GGA-PBEsol gives willemite-II Si3N4 ((110) biaxial strain, ε∥ = -4.5%, ε⊥ = 0) a CBM effective mass of 0.57 m_e. In the lab, Si3N4 (amorphous) shows an electron mass of 0.5 m_e (film, approximate value).
rSCAN predicts that Ta6AlSb (Pm-3) has a volume per atom of 18 Å³ per atom.
GGA-PBEsol predicts that SrHfZn2 intermetallic (No. 123) (-2% [001] uniaxial strain) has a calculated bandgap of 0.0 eV.
GGA-PBE predicts that ordered Ge0.25Si0.75 (No. 160) ((0001) biaxial strain, ε∥ = +2%, ε⊥ = 0) (remark: without LO-TO splitting) has a highest phonon wavenumber at q = 0 (without LO–TO splitting) of 461 cm^-1. When Ge0.25Si0.75 (diamond-type random alloy, Fd-3m) is measured, the highest zone-centre phonon is 502 cm⁻¹ (film, 300 K, Raman scattering).
PBE+D3(BJ) gives WSSe (P-3m1) (-2.4% biaxial strain in the (0001) plane) a length of lattice vector a of 3.139 Å, a lattice parameter c of 12.58 Å, a mass density of 9.125 g cm⁻³, a nearest-neighbor distance averaged over all atoms of 2.438 Å, a minimum distance from S to its nearest neighbors of 2.397 Å and a first-shell S bond distance (max.) of 2.397 Å.
r2SCAN meta-GGA gives a nanosheet of ordered WS1.5Se0.5 (uniaxial ΔL/L0 = -0.5% along the in-plane direction orthogonal to a shortest lattice vector) (remark: doubtful) a conduction band minimum below the vacuum level of 3.5 eV.
r2SCAN meta-GGA gives delafossite CuRhO2 (R-3m) a volume per atom of 12 Å³ per atom. Experiment gives CuRhO2 (R-3m) a volume of 11.71 Å³/atom (diffraction).
DFT-LDA gives SiO2 (No. 227) (-1.2% [001] uniaxial strain) a calculated min. direct gap of 5.231 eV. Experimentally, unstrained SiO2 (P42/mnm) has an optical gap of 8.75 eV (single crystal, 290 K, optical absorption threshold).
MACE-MPA-0 (machine-learned potential) predicts that WMo2Al intermetallic (No. 40) (+1.2% [001] uniaxial strain) has a volume per atom of 15 Å³ per atom.
PET-OMat-S (machine-learned potential) predicts that ThMn12-type Be12Ti has an E_form of -0.2 eV per atom.
GGA-PBEsol predicts that AuCuSn2 (P-3m1) (-3.6% uniaxial strain along [0001], other dimensions held) (remark: doubtful) has an elastic strain energy of 16.56 meV per atom.
rev-vdW-DF2 predicts that CuFeSeTe (No. 25) ((001)-plane biaxial strain: -0.8%) has a volume per atom of 21 Å³ per atom.
rev-vdW-DF2 gives Ge2Y2Te5 (No. 164) a length of lattice vector a of 4.296 Å, a lattice parameter c of 17.40 Å, a mass density of 5.737 g cm⁻³, a nearest-neighbor distance averaged over all atoms of 2.989 Å, a minimum distance from Ge to its nearest neighbors of 2.996 Å and a first-shell Ge bond distance (max.) of 3.025 Å.
GLLB-SC predicts that zinc-blende AlAs has a mh* (harmonic average over directions) of 0.286 m_e.
GGA-PBE gives CoCu3 intermetallic (No. 65) (+2% [100] uniaxial strain) a mean density of states in a window of roughly ±0.2 eV centred on EF of 0.679 states/eV per atom, a mean Fermi velocity ⟨vF⟩ of 3.420 10⁵ m/s, a spin polarization near EF of -49.90 % and a maximum local spin moment of 1.343 Bohr magnetons.
revPBE gives ordered CdTe0.75Se0.25 (No. 215) ((111) biaxial strain, ε∥ = +1%, ε⊥ = 0) a calculated bandgap of 0.5 eV.
GGA-PBEsol gives ordered Ba0.5Sr0.5WO4 (No. 82) ((001)-plane biaxial strain: +0.75%) a length of lattice vector a of 5.563 Å, a lattice parameter c of 12.11 Å, a mass density of 6.387 g cm⁻³, a nearest-neighbor distance averaged over all atoms of 1.936 Å, a minimum distance from O to its nearest neighbors of 1.794 Å and a first-shell O bond distance (max.) of 1.797 Å.
PET-OMat-S (machine-learned potential) predicts that CdSn2O5 (cadmium tin oxide) (No. 63) ((001) biaxial strain, ε∥ = -4.5%, ε⊥ = 0) has an elastic strain energy of 64.69 meV per atom and an average in-plane stress (tensile positive) of -17.48 GPa.
rev-vdW-DF2 predicts that BaTaO3 (barium tantalum oxide) (No. 221) ((111)-plane biaxial strain: -1%) has a mean density of states in a window of roughly ±0.2 eV centred on EF of 0.230 states/eV per atom, an elastic strain energy of 2.748 meV per atom and an average in-plane stress (tensile positive) of -3.239 GPa.
GGA-PBEsol gives GeSb2Se2Te2 (No. 119) an E_form of -0.1 eV per atom.
GGA-PBEsol gives Pd2Au intermetallic (No. 63) a first-shell Au bond distance (max.) of 2.822 Å.
PW91 gives hexagonal Y2O3 (No. 164) a volume per atom of 14 Å³ per atom. Measurements on Y2O3 (Ia-3) find a volume of 14.81 Å³/atom (diffraction).
DFT-LDA predicts that zinc-blende CdTe (+2.4% strain along the [111] axis, no transverse cell relaxation) has a calculated bandgap of 0.3 eV. Experimentally, unstrained CdTe (F-43m) has a band gap of 1.47 eV (direct).
GGA-PBEsol gives BaSr2Sn3O9 (barium strontium tin oxide) (No. 123) ((001)-plane biaxial strain: +1.5%) (remark: doubtful) a mh* (harmonic average over directions) of 1.077 m_e.